pyrite FeS2 in Pa-3 was studied in vdW-DF3-opt2, where its incompressibility equals 166 GPa. In experiments on it, the bulk modulus is 143.7 GPa (pyrite, single crystal, 298 K, derived from single-crystal elastic constants).

hcp Cd was studied in revPBE, where its incompressibility equals 34 GPa. As measured, it has a bulk modulus of 46.7 GPa (hcp).

Within AM05, cubic EuO3Ti is found to have an incompressibility of 190 GPa. Experiment gives EuO3Ti (Pm-3m) a bulk modulus of 180.9 GPa (cubic perovskite, powder, 300 K, high-pressure x-ray diffraction).

Within revPBE, rock-salt PbTe in Fm-3m, no. 225 is found to have an incompressibility of 35 GPa. Experiment gives it a bulk modulus of 45.6 GPa (rock salt, 0 K, ultrasonic wave velocity in single crystal).

Within vdW-DF2, γ-Ge3N4 in Fd-3m, no. 227 is found to have an incompressibility of 165 GPa. When it is measured, the bulk modulus is 295 GPa (powder, high-pressure equation of state).

crednerite CuMnO2 was studied in PBEsol, where its incompressibility equals 123 GPa. As measured, CuMnO2 (C2/m) has a bulk modulus of 116 GPa (monoclinic distorted delafossite, powder, synchrotron XRD in diamond anvil cell).

cubic NiO was studied in B3LYP, where its incompressibility equals 196 GPa. In the lab, NiO (Fm-3m) shows a bulk modulus of 191 GPa.

strontianite (CO3Sr) in Pnma, no. 62 was studied in PBE0, where its incompressibility equals 61 GPa. When it is measured, the bulk modulus is 59 GPa (strontianite (aragonite type), single crystal, 298 K, adiabatic, aggregate from single-crystal stiffnesses, Brillouin spectroscopy).